DFT results

cubic potassium tin iodide by GW (G₀W₀@PBE) → calculated smallest direct gap 0.839 eV
lithium aluminum disulfide (P3m1), -3% biaxial strain in the (0001) plane by GW (G₀W₀@PBE) → calculated smallest direct gap 3.459 eV
cubic yttrium oxide (Ia-3), -1% biaxial strain in the (001) plane by PBE → calculated smallest direct gap 4.183 eV; vs measured: unstrained Y2O3 (Ia-3): band gap = 5.6 eV (approximate)
defect chalcopyrite cadmium indium selenide (I-4) by PBEsol → calculated smallest direct gap 0.855 eV; vs measured: smallest direct gap = 1.49 eV (β, absorption edge)
Pb2MgMoO6 (lead magnesium molybdenum oxide) (I4/m) by HSE06@PBE → calculated smallest direct gap 3.627 eV
AlAuAsI (R3m), +1.6% biaxial strain in the (0001) plane by PBE → calculated smallest direct gap 0.877 eV
hexagonal potassium bismuthide (P63/mmc) by PBE+D3 (remark: doubtful: the gap is so narrow that the bands may be crossed or inverted) → calculated smallest direct gap 0.042 eV
YPb2NbO6 (yttrium lead niobium oxide) (P4/mmm) by PBE → calculated smallest direct gap 1.147 eV
alpha-Si3N4 (P31c), +2.4% biaxial strain in the (0001) plane by PBE → calculated smallest direct gap 4.213 eV; vs measured: unstrained Si3N4 (P31c): optical gap = 5.6 eV (powder, diffuse reflectance edge)
ordered CdSe0.5Te0.5 (P-4m2) by GW (G₀W₀@PBE) → calculated smallest direct gap 0.911 eV
ordered SnSe0.25S0.75 (Pm) by LDA → calculated smallest direct gap 0.798 eV; vs measured: SnSe0.25S0.75 (alloy, orthorhombic, Pnma): smallest direct gap = 1.2 eV (film, UV-Vis transmission)
spinel Y2CdSe4, +2.25% shear strain between [110] and [001] by PBEsol → calculated smallest direct gap 0.433 eV
ZnSnCl6 (zinc tin chloride) (R-3) by r2SCAN+D3(BJ) → calculated smallest direct gap 2.157 eV
Al2GaBN4 (Pmm2) by HSE06@PBE → calculated smallest direct gap 3.845 eV
TiPb2S6 (titanium lead sulfide) (P-3m1), +1.5% biaxial strain in the (0001) plane by PBE0 (remark: doubtful: the step to a band edge, which was taken from another method's bands, may not hold here) → calculated smallest direct gap 1.678 eV
MgLaLuO4 (magnesium lanthanum lutetium oxide) (I4mm), at 12 GPa by PBEsol → calculated smallest direct gap 2.815 eV
silver metaphosphate (R3m) by GW (G₀W₀@PBE) → calculated smallest direct gap 3.516 eV
TlGaS2 (P-6m2) by r2SCAN+D3(BJ)-ATM+SOC → calculated smallest direct gap 0.812 eV; vs measured: TlGaS2 (monoclinic, C2/c): smallest direct gap = 2.62 eV (single crystal, low temperature, exciton peak plus estimated exciton binding energy, exciton absorption)
HgZn2S2Se (Cm) by r2SCAN → calculated smallest direct gap 1.175 eV
zinc telluride by HSE06@PBE → calculated smallest direct gap 2.234 eV; vs measured: band gap = 2.2 eV (approximate)
Al2PAs (P-4m2), on the lattice of Ga2PAs by HSE06@PBE → calculated smallest direct gap 2.123 eV
In3Ga2AlP6 (indium gallium aluminum phosphide) (Cm), +0.75% biaxial strain in the (001) plane by LDA → calculated smallest direct gap 0.995 eV
tetragonal perovskite barium titanate by GW (G₀W₀@LDA) → calculated smallest direct gap 3.780 eV; vs measured: smallest direct gap = 3.05 eV (298 K, optical absorption)
ScTlS2 (P63/mmc) by HSE06 → calculated smallest direct gap 2.711 eV